{"formula": "L10 NiCu", "sg": "P4/mmm", "xc": "PBEsol", "remark": "doubtful", "electronic density of states near the Fermi level (within about 0.2 eV) [states/eV per atom]": 1.161}
{"formula": "orthorhombic GeTiO₄", "sg": "Cmmm", "xc": "PBEsol", "remark": "doubtful", "relative permittivity ε_r (electronic contribution, averaged over directions)": 6.080}
{"formula": "trigonal Zr₂NbN₃", "sg": "P-3m1", "case": "+2.4% equibiaxial strain in (11-20)", "xc": "PBE", "V/N [A^3/atom]": 12.0}
{"formula": "Mg2Si", "sg": "Fm-3m", "xc": "PBEsol", "isotropic shear modulus μ (Hill approximation) [GPa]": 46.31, "VRH Young's modulus [GPa]": 109.1, "elastic constant C11 [GPa]": 119.2, "elastic constant C12 [GPa]": 25.28, "elastic constant C44 [GPa]": 45.88, "Poisson's ratio (Voigt–Reuss–Hill average)": 0.178, "measured": "shear modulus 47.6 GPa (Voigt average from measured stiffnesses), Young's modulus 117 GPa, C11 121 GPa, C12 22 GPa, C44 46.4 GPa (single crystal, 298 K, adiabatic), Poisson's ratio 0.18"}
{"formula": "trigonal magnesium germanium nitride", "sg": "P3m1", "case": "at p = 2 GPa", "xc": "HSE06@PBE", "calculated minimum direct band gap [eV]": 1.555, "measured": "MgGeN2 (Pna21): band gap 4.28 eV (film, optical transmittance)"}
{"formula": "gamma-TiCu", "sg": "P4/nmm", "case": "at 6 GPa", "xc": "PBE", "electronic density of states near the Fermi level (within about 0.2 eV) [states/eV per atom]": 0.596, "Fermi-surface average of v_F [10⁵ m/s]": 3.953}
{"formula": "CuPt-ordered In2PAs", "sg": "R3m", "xc": "PBEsol", "V/N [A^3/atom]": 26.8}
{"formula": "gallium arsenide", "case": "+1% equibiaxial strain in (110)", "xc": "PBEsol", "D_calc [g/cm^3]": 5.219, "average nearest-neighbor distance ⟨d_NN⟩ [Å]": 2.458, "shortest Ga–X distance (X in the first shell) [Å]": 2.458, "maximum first-shell Ga–neighbour separation r_max [Å]": 2.469, "perpendicular strain ε_⊥ along the (110) normal [%]": -0.518, "measured": "unstrained GaAs (zincblende, F-43m): density 5.32 g/cm³ (300 K)"}
{"formula": "trigonal ordered YIn₀.₅Ga₀.₅Se₃", "sg": "P-3m1", "xc": "PET-MAD-S 1.6 (machine-learned potential)", "lowest optical phonon frequency at Γ (imaginary shown as negative) [cm⁻¹]": -45.14}
{"formula": "orthorhombic ordered Ba₀.₅Ca₀.₅MgZn", "sg": "Amm2", "case": "ε_biax = +2% in the (100) plane, all other strains zero", "xc": "MACE-MPA-0 (machine-learned potential)", "total energy per atom referenced to zero strain [meV/atom]": 3.946, "average in-plane stress (tensile positive) [GPa]": 1.142}
{"formula": "tetragonal silver gallium telluride", "sg": "I4/mcm", "xc": "MACE-MPA-0 (machine-learned potential)", "heat of formation [eV/atom]": -0.01, "measured": "AgGaTe2 (I-42d): formation enthalpy -140.2 kJ/mol"}
{"formula": "orthorhombic ordered AlP₀.₂₅As₀.₇₅", "sg": "Pmm2", "case": "+3% equibiaxial strain in (001)", "xc": "LAK", "total energy per atom referenced to zero strain [meV/atom]": 15.84, "average in-plane stress (tensile positive) [GPa]": 3.594}
{"formula": "ordered BiSbSe₀.₅TeS₁.₅", "case": "two-dimensional structure", "xc": "PBE0@PBE", "ionization energy [eV]": 5.90}
{"formula": "tetragonal TaW", "sg": "I4₁/amd", "xc": "PBE", "V/N [A^3/atom]": 17.0}
{"formula": "PtGa", "sg": "P4/mmm", "xc": "PBE", "V/N [A^3/atom]": 15.4}
{"formula": "triclinic ZrPtS₄", "sg": "P-1", "xc": "rev-vdW-DF2", "calculated band gap E_g [eV]": 0.87}
{"formula": "orthorhombic ordered NiSi₀.₂₅Ge₀.₇₅", "sg": "Pmn2₁", "case": "+3% [001] uniaxial strain, lateral dimensions fixed", "xc": "PBEsol", "remark": "doubtful", "total energy per atom referenced to zero strain [meV/atom]": 6.739}
{"formula": "tetragonal In₂GaAs₃", "sg": "I-4m2", "case": "-2.4% equibiaxial strain in (001)", "xc": "PET-OMat-S (machine-learned potential)", "remark": "without LO-TO splitting", "top zone-centre optical mode [cm⁻¹]": 239}
{"formula": "monoclinic hafnium oxide", "sg": "P2₁/c", "case": "-1.2% equibiaxial strain in (001)", "xc": "PBEsol", "electron effective mass [m0]": 1.22}
{"formula": "SiO2", "sg": "Fd-3m", "case": "-1.2% uniaxial strain along [001]", "xc": "PBE", "total energy per atom referenced to zero strain [meV/atom]": 0.632, "uniaxial stress σ (positive in tension) [GPa]": -0.911}
{"formula": "In2Ga3As5", "sg": "C2", "xc": "PBE", "a-axis lattice constant [Å]": 13.20, "b-axis length [Å]": 5.925, "c-axis length [Å]": 9.337, "D_calc [g/cm^3]": 5.209, "average nearest-neighbor distance ⟨d_NN⟩ [Å]": 2.529, "β (conventional cell) [deg]": 134.8}
{"formula": "trigonal ordered Mg₀.₁₂₅Hg₀.₂₅Zn₀.₆₂₅Te", "sg": "P3m1", "xc": "PET-MAD-S 1.6 (machine-learned potential)", "remark": "without LO-TO splitting", "top zone-centre optical mode [cm⁻¹]": 288}
{"formula": "tetragonal SnZnO₂", "sg": "P4mm", "xc": "LDA+U", "orientationally averaged effective hole mass (harmonic average) [m0]": 1.160}
{"formula": "Pt3NiGeSi3", "sg": "Pm", "case": "+1% uniaxial strain along [100]", "xc": "MACE-MPA-0 (machine-learned potential)", "total energy per atom referenced to zero strain [meV/atom]": 0.712, "uniaxial stress σ (positive in tension) [GPa]": 1.495}
{"formula": "tetragonal RuCo₂Ni₂Si₁₀", "sg": "I4mm", "case": "at p = 4 GPa", "xc": "GFN1-xTB (tight binding)", "V/N [A^3/atom]": 14.2}
{"formula": "orthorhombic Si₄CGe₃", "sg": "Amm2", "case": "-1% [010] uniaxial strain", "xc": "LDA", "electronic density of states near the Fermi level (within about 0.2 eV) [states/eV per atom]": 0.102}
{"formula": "alpha-Sn", "sg": "Fd-3m", "xc": "PBEsol", "electronic density of states near the Fermi level (within about 0.2 eV) [states/eV per atom]": 0.065, "isotropic shear modulus μ (Hill approximation) [GPa]": 22.18, "VRH Young's modulus [GPa]": 56.65, "elastic constant C11 [GPa]": 63.19, "elastic constant C12 [GPa]": 32.00, "elastic constant C44 [GPa]": 28.08, "measured": "C11 69 GPa (semiconducting form), C12 29.3 GPa (inelastic neutron scattering), C44 36.2 GPa (gray tin); Sn (β (tetragonal), I41/amd): shear modulus 20.6 GPa, Young's modulus 44 GPa"}
{"formula": "monoclinic CuZn₂O₃", "sg": "C2", "xc": "PBEsol", "V/N [A^3/atom]": 11.6}
{"formula": "γ-silicon nitride", "xc": "r²SCAN", "V/N [A^3/atom]": 8.2, "measured": "Si3N4 (P63/m): volume 10.39 Å³/atom (200 K, diffraction)"}
{"formula": "monoclinic ordered Ta₀.₄Nb₀.₆P", "sg": "C2/m", "xc": "LDA", "remark": "doubtful: it includes the strain energy of another functional's geometry", "heat of formation [eV/atom]": -0.65}
{"formula": "monoclinic Ge₂SiN₄", "sg": "Cc", "xc": "r²SCAN", "lowest optical phonon frequency at Γ (imaginary shown as negative) [cm⁻¹]": 172.1, "relative permittivity ε_r (electronic contribution, averaged over directions)": 4.958, "long-wavelength index of refraction (isotropic average)": 2.227}
{"formula": "Pd4ZnPb", "sg": "P-6m2", "case": "on the lattice of Ni4ZnPb", "xc": "optB88-vdW", "electronic density of states near the Fermi level (within about 0.2 eV) [states/eV per atom]": 0.320}